| Formula | Space group | System | Functional | Remark | Result | experiment |
|---|---|---|---|---|---|---|
| CuAl₂AsSe₂ | #119 | - | r2SCAN | - | calculated widest gap near the Fermi level 1.148 eV; calculated gap between filled and empty levels 1.148 eV | - |
| LaLuCu₂O₂Se₂ | #99 | Sb incorporated on the Se sublattice (site 2 of 2), 1 in 8 | HSE06 | - | calculated widest gap near the Fermi level 1.462 eV; calculated gap between filled and empty levels 0.000 eV | - |
| InAl₄P₃Sb₂ | #160 | Ga incorporated on the In sublattice, 1 in 4 | r2SCAN | - | calculated widest gap near the Fermi level 0.817 eV; calculated gap between filled and empty levels 0.817 eV | - |
| chalcopyrite ZnSiAs2 | I-42d | Ni substituting for Si, 1 in 10 | TASK | - | calculated widest gap near the Fermi level 1.410 eV; calculated gap between filled and empty levels 0.000 eV | undoped ZnSiAs2 (chalcopyrite, I-42d): band gap = 1.7 eV (298 K) |
| magnesium mercury zinc sulfide (Mg₂HgZn₃S₆) | #8 | - | BLYP | - | calculated widest gap near the Fermi level 1.724 eV; calculated gap between filled and empty levels 1.724 eV | - |
| RhSbO4 | I41md | - | MS-PBEl | - | calculated widest gap near the Fermi level 0.554 eV; calculated gap between filled and empty levels 0.554 eV | - |
| Ga5Al3Sb8 | Cmm2 | - | HSE06 | - | calculated widest gap near the Fermi level 1.040 eV; calculated gap between filled and empty levels 1.040 eV | - |
| nickel molybdenum oxide (Ni₂Mo₃O₈) | #186 | - | PBEsol0 | - | calculated widest gap near the Fermi level 3.571 eV; calculated gap between filled and empty levels 3.571 eV; largest spin moment on one atom 1.739 μB | band gap = 1.7 eV (polar hexagonal A2Mo3O8 (kamiokite type), single crystal, optical transmittance), ordered moment = 1.1 μB (hexagonal, polar honeycomb M2Mo3O8 type, single crystal, for Ni, 2 K, single-crystal neutron diffraction) |
| cadmium iodide (CdI₂) | #164 | - | DD-RSH-CAM | - | calculated widest gap near the Fermi level 3.855 eV; calculated gap between filled and empty levels 3.855 eV | CdI2 (4-layer polytype, P-3m1): band gap = 3.1 eV (film, 150 nm, 295 K, optical absorption) |
| strontium copper fluoride (SrCuF₄) | #140 | neutral Cu vacancy defect, 24-atom cell | HSE06 | - | calculated widest gap near the Fermi level 2.141 eV; calculated gap between filled and empty levels 1.645 eV; net spin moment of the cell 3 μB; largest spin moment on one atom 1.300 μB | - |
| cesium rubidium copper arsenide (CsRb₃Cu₂As₂) | #6 | neutral Rb vacancy defect (next to 4 As, 2 Cs, 4 Cu and 5 Rb), 32-atom cell | HSE06 | - | calculated widest gap near the Fermi level 1.349 eV; calculated gap between filled and empty levels 0.000 eV; net spin moment of the cell 1 μB; largest spin moment on one atom 0.130 μB | - |
| cadmium tin selenide (Cd₂SnSe₄) | #121 | Zn incorporated on the Cd sublattice, 1 in 10 | HSE06 | - | calculated widest gap near the Fermi level 2.114 eV; calculated gap between filled and empty levels 2.114 eV | - |
| MgCdSSe | #156 | - | DD-r2SCANH | - | calculated widest gap near the Fermi level 2.949 eV; calculated gap between filled and empty levels 2.949 eV | - |
| Ga₆As₅Sb | #25 | neutral Ga interstitial, 24-atom cell | HSE06 | - | calculated widest gap near the Fermi level 0.461 eV; calculated gap between filled and empty levels 0.000 eV | - |
| lithium calcium uranium fluoride (LiCaUF₈) | #82 | - | r2SCANh | doubtful | calculated widest gap near the Fermi level 2.498 eV | - |
| ZnTiN2 | Pna21 | - | DD-PBE0 | - | calculated widest gap near the Fermi level 3.367 eV; calculated gap between filled and empty levels 3.367 eV | - |